DFT results

AlGaP2 (space group P3m1), (11-20) in-plane biaxial strain of -1.2% by DFT-PBE (remark: doubtful) -> electron effective mass 0.30 m_e
Al2Th (space group P6/mmm), under uniaxial strain of -1.2% in the [0001] direction by MACE-MPA-0 (machine-learned potential) (remark: without LO-TO splitting) -> ω_max(Γ) 379 1/cm
Sn2GeSiO8 (space group C2), (001) in-plane biaxial strain of -1.5% by DFT-PBEsol -> mean atomic volume 15.4 A^3/atom
PbCd2ZnSe4 (space group P3m1), at 3 GPa by revPBE+D3 -> computed band gap 1.28 eV
W3Al (space group Fm-3m) by RPBE (remark: doubtful) -> mean magnitude of the group velocity on the Fermi surface 4.370 10⁵ m/s
Ru (space group Fm-3m) by rSCAN -> density of states within about 0.4 eV of the Fermi energy 1.073 states/eV per atom
Zn2La (space group P6/mmm) by DFT (LDA) -> lowest optical-branch frequency at the BZ center (negative for an imaginary mode) 115.3 1/cm
Si3N4 (space group I-43d), cell parameters taken from Ge3N4 by DFT (LDA) (remark: without LO-TO splitting) -> ω_max(Γ) 773 1/cm [measured: unstrained Si3N4 (beta, P63/m): highest zone-centre phonon = 1045 cm⁻¹ (ceramic, 300 K, micro-Raman)]
Al2GaScN4 (space group Cm), uniaxial strain ∥ [010]: -4.5%, transverse dimensions constant by DFT-PBEsol -> reciprocal of the direction-averaged inverse hole effective mass 1.138 m_e, E(ε) − E(0) 25.10 meV/atom, axial stress under uniaxial loading (tensile positive) -15.74 GPa
Pt2TaSi3 (space group Pmc21) by optB88-vdW (remark: doubtful: it includes the strain energy of another functional's geometry) -> formation enthalpy -0.51 eV per atom
Ni2Pt3Fe5 (space group P4/mmm), biaxially strained by -4.5% in the (100) plane, cell otherwise fixed by SevenNet-0 (machine-learned potential) -> E(ε) − E(0) 81.46 meV/atom, average in-plane normal stress (+ tensile, − compressive) -25.34 GPa
AlTiN2 (space group P3m1) by DFT-PBE (remark: doubtful: it includes the strain energy of another functional's geometry) -> formation enthalpy -1.52 eV per atom
CdLi2GeO4 (space group C2/m), cell parameters taken from Li2ZnGeO4 by DFT (r2SCAN) -> computed band gap 2.97 eV
ScBiO3 (space group P4mm), pressurized to 16 GPa by MACE-MPA-0 (machine-learned potential) -> mean atomic volume 12.9 A^3/atom [measured: ScBiO3 (C2) at ambient pressure: volume = 13.73 Å³/atom (diffraction)]
SnSi5 (space group P3m1) by TASK -> electron effective mass 0.28 m_e
Ta2WMoP4 (space group Pmm2), +0.5% uniaxial strain along [100] by DFT (r2SCAN) -> mean atomic volume 15.1 A^3/atom
SnBi2PbO6 (space group R32) by PBE0@PBE -> computed minimum direct energy gap 2.387 eV
Al3ScZn2O8 (space group Cm) by DFT-PBE -> formation enthalpy -2.61 eV per atom
GaP (space group R-3m) by rev-vdW-DF2 -> computed minimum direct energy gap 1.123 eV [measured: GaP (F-43m): smallest direct gap = 2.74 eV (gap at the Γ point)]
W3SeO12 (space group P4mm), at 4 GPa by DFT-PBEsol -> lattice constant a 7.347 Å, c 3.892 Å, mass density 6.500 g/cm³
MgS (space group F-43m) by WC (remark: doubtful: it includes the strain energy of another functional's geometry) -> energy relative to the rock-salt phase 80.73 meV/atom
HfSiC2 (space group R3m), under uniaxial strain of +0.5% in the [1-100] direction by HSE06@PBE -> computed band gap 2.03 eV
Mg4I5Br3, freestanding sheet, both in-plane lattice constants changed by +4.5% by DFT-PBEsol -> CBM depth below vacuum 3.01 eV
Cd3SeTe2 (space group I4/mmm) by PET-OMAD-S (machine-learned potential) -> formation enthalpy -0.31 eV per atom
AlGaIn2Se6 (space group P-6m2) by MACE-MPA-0 (machine-learned potential) (remark: without LO-TO splitting) -> ω_max(Γ) 311 1/cm
ScSiGeNbO8 (space group I-4m2) by DFT (LDA) -> mass density 4.827 g/cm³, mean distance to the closest neighbouring atom 1.736 Å, lattice constant a 6.486 Å, c 5.995 Å, average distance from the Sc site to its 8 nearest neighbors 2.174 Å
BaCaO2 (space group R-3m) by PBE+D3(BJ) -> lowest optical-branch frequency at the BZ center (negative for an imaginary mode) -179.7 1/cm
wurtzite InN (space group P63mc) by RPBE -> lowest optical-branch frequency at the BZ center (negative for an imaginary mode) 84.21 1/cm
GeBiSbTe4 (space group I-4m2) by DFT (LDA) -> mean atomic volume 31.2 A^3/atom
CoCuF5 (space group Pnma) by PBE+U -> mean atomic volume 13.2 A^3/atom
SnGe3 (space group P-4m2), (100) in-plane biaxial strain of +2% by DFT (r2SCAN) -> lowest optical-branch frequency at the BZ center (negative for an imaginary mode) 69.50 1/cm
SnZrPb2O6 (space group Amm2), (001) in-plane biaxial strain of -1% by DFT-PBEsol -> longest Sn–X distance (X = first-shell neighbor) 2.148 Å, strain component in the direction normal to (001) 1.016 %